Simulation summary

Crystal & Space group & System & Functional & Remark & Result & expt. \\
\hline
tetragonal Ba3ZrHf2O9 & P4/mmm, no. 123 & vanadium substitutional on Hf, 1/4 substitution & DFT-LDA & - & theoretical widest gap near the Fermi level 1.505 eV; theoretical gap between filled and empty levels 0.000 eV & - \\
delafossite LuAgO2 & R-3m, no. 166 & Mn substitutional on Ag, 1/7 substitution & GGA-PBEsol & doubtful & substitution energy -0.28 eV & - \\
CoFe & - & (010) film, about 12 Å thick ({110} on the underlying cubic axes), with W for the outermost Fe & GGA-PBEsol & - & work function 4.95 eV & - \\
GaAlBi2 & P-4m2 & - & r2SCAN0 & doubtful: the k-mesh, or the interpolation on it, may be too coarse & theoretical band gap 0.53 eV & - \\
tetragonal Hf2RuNi & P4/mmm, no. 123 & - & GGA-PBE & - & elastic constant C33 244.2 GPa; elastic constant C44 61.28 GPa & - \\
BiSb3Te4Se2 & - & neutral Sb-on-Se antisite defect (site 2 of 2) in a sheet, 20 atoms per supercell, pure elements as reference & GGA-PBE & doubtful & formation energy 1.09 eV & - \\
orthorhombic Pd & Cmcm, no. 63 & - & GGA-PBEsol & - & volume 14.6 Å³/atom & Pd (Fm-3m): volume = 14.71 Å³/atom (diffraction) \\
hexagonal ScCd3 & P63/mmc, no. 194 & - & r²SCAN & - & lattice constant a 6.344 Å; lattice constant c 4.851 Å & a = 6.33 Å (Ni3Sn type) \\